Computed values

optB88-vdW run on A15 Cr3Si, biaxial ε∥ = -3.6%, (001) plane finished: volume = 10.9 Å^3/atom; vs experiment: unstrained Cr3Si (Pm-3n): volume 11.81 Å³/atom (diffraction)